Simulation summary

Q: What does GGA-PBE give for IrCo2Al intermetallic [P4/mmm]?
A: The B0 is 200 GPa.

Q: What does SevenNet-0 (machine-learned potential) give for Ga5P2As2Sb [R3m]?
A: The B0 is 58 GPa.

Task: estimate the SevenNet-0 (machine-learned potential) result for ordered Sn0.5Ge0.25Si0.25 [P3m1].
Answer: B0 47 GPa

Q: What does GFN1-xTB (tight binding) give for ordered Sn0.5Ge0.4Si0.1 [Cm]?
A: The B0 is 65 GPa.

Q: What does MACE-MPA-0 (machine-learned potential) give for Au3Ag5Sn8 [Pm]?
A: The B0 is 56 GPa.

Experimentally, Fe (alpha (bcc), Im-3m) has a bulk modulus of 164 GPa (powder, 298 K, X-ray diffraction in diamond anvil cell).
Task: estimate the MEAM (force field) result for hcp Fe [P63/mmc].
Answer: B0 174 GPa

Task: estimate the RPBE result for MgCd2ZnO4 (magnesium cadmium zinc oxide) [Pm].
Answer: B0 106 GPa

Task: estimate the GGA-PBEsol result for BaAlSn intermetallic [P-6m2].
Answer: B0 41 GPa

Q: What does PET-OMAD-S (machine-learned potential) give for Sc5InN6 (scandium indium nitride) [P-3m1]?
A: The B0 is 196 GPa.

Task: estimate the SevenNet-0 (machine-learned potential) result for GaAlTe3 [C2/m].
Answer: B0 35 GPa

Task: estimate the MACE-MPA-0 (machine-learned potential) result for ordered Mg0.5Cd0.5Ag [Fm-3m].
Answer: B0 64 GPa

Q: What does PET-OMAD-S (machine-learned potential) give for MgAg2SnS4 [I-4]?
A: The B0 is 57 GPa.

Q: What does GGA-PBE give for CdHgTe2 [R3m]?
A: The B0 is 35 GPa.

Q: What does PET-MAD-S 1.6 (machine-learned potential) give for Pb2MgSe3 [P-3m1]?
A: The B0 is 53 GPa.

In experiments on Al (Fm-3m), the bulk modulus is 70 GPa.
Q: What does GGA-PBE give for Al [Fm-3m]?
A: The B0 is 79 GPa.

Experimentally, unstrained GaP (zincblende, F-43m) has a bulk modulus of 88.7 GPa.
Q: What does PET-OMAD-S (machine-learned potential) give for gallium(III) phosphide (GaP) [F-43m] (in the InP lattice)?
A: The B0 is 22 GPa.